r2SCAN predicts that In2Al5P3As4 [R3m] (at 4 GPa) has an a of 3.970 Å, a c-axis lattice parameter of 68.33 Å, a D_calc of 4.044 g/cm³, an average nearest-neighbour interatomic distance of 2.408 Å, a shortest Al nearest-neighbour distance of 2.322 Å and a maximum first-shell bond length around aluminum of 2.428 Å.
r2SCAN predicts that PdNb2Se6 [C2/m] has a density of states within about 0.2 eV of the Fermi energy of 0.152 states/eV per atom.
PET-MAD-S 1.6 (machine-learned potential) predicts that TaNb3As2P2 [Cm] has an atomic volume of 16.7 A^3/atom.
rVV10 gives EuOI (europium oxyiodide) [P4/nmm] a D_calc of 6.511 g/cm³, an average nearest-neighbour interatomic distance of 2.701 Å, an a of 4.033 Å, a c-axis lattice parameter of 9.246 Å and a ⟨d_NN⟩ (Eu site, 4-fold coordination) of 2.324 Å. In the lab, it shows a = 3.993, c = 9.186 Å (diffraction).
MACE-MPA-0 (machine-learned potential) predicts that MgHf2N [R3m] has a θ_D from the mean sound velocity of 292.6 K.
MS0 predicts that Ni7AlGe2 [I4/mmm] (+1.5% (001) biaxial strain) has a density of states within about 0.2 eV of the Fermi energy of 0.458 states/eV per atom.
r2SCAN+D4 predicts that POI3 [Pmn2_1] has a directionally averaged hole effective mass (harmonic mean) of 1.295 m₀.
HSE06+D3(BJ) gives Ti4Se6TeS [P1] a formation energy per atom of -1.26 eV atom⁻¹.
r2SCAN predicts that Zr3Ga4 [Immm] (-1% biaxial strain in the (001) plane) has an a of 3.784 Å, a cell parameter along the b axis of 3.871 Å, a c-axis lattice parameter of 17.54 Å, a D_calc of 7.144 g/cm³, an average nearest-neighbour interatomic distance of 2.582 Å and a shortest Zr nearest-neighbour distance of 2.800 Å.
LDA predicts that Mg4IrCu3 [P4/mmm] has a calculated bandgap energy of 0.00 eV.
r2SCAN gives L10 FeNi [P4/mmm] (+2.4% uniaxial strain along [001], other dimensions held) a magnetization M of 1.72 μB/atom. When unstrained Fe0.5Ni0.5 (alloy, Fm-3m) is measured, the saturation moment per atom is 1.65 μB (magnetisation).
TASK predicts that GaS [R-3m] (+1.2% uniaxial strain along [11-20]) (remark: doubtful) has an electron effective mass of 0.53 m₀.
PBEsol predicts that La3AsS3 [P21/m] (+0.8% uniaxial strain along [001]) has an E(ε) − E(0) of 0.404 meV atom⁻¹ and a uniaxial normal stress (compression negative) of 0.581 GPa.
r2SCAN-L gives D022 vanadium trialuminide (under +3.6% shear between [100] and [001]) a density of states within about 0.2 eV of the Fermi energy of 0.233 states/eV per atom, an average electron speed at the Fermi level of 1.980 10⁵ m/s, an E(ε) − E(0) of 6.522 meV atom⁻¹ and a shearing stress of 4.092 GPa.
r2SCAN predicts that YPd5Se [P4/mmm] has a reflectance R at λ = 589 nm of 51.31 %, an optical constant n at 589 nm of 2.889, an absorption index k at 589 nm of 2.934, an optical constant n at 193 nm of 1.235 and an absorption index k at 193 nm of 1.739.
r2SCAN gives SiC (silicon carbide) [P3m1] (-2% strain applied along the [1-100] axis) a calculated minimum direct band gap of 3.239 eV. In the lab, unstrained SiC (3C, F-43m) shows a smallest direct gap of 6.0 eV (298 K).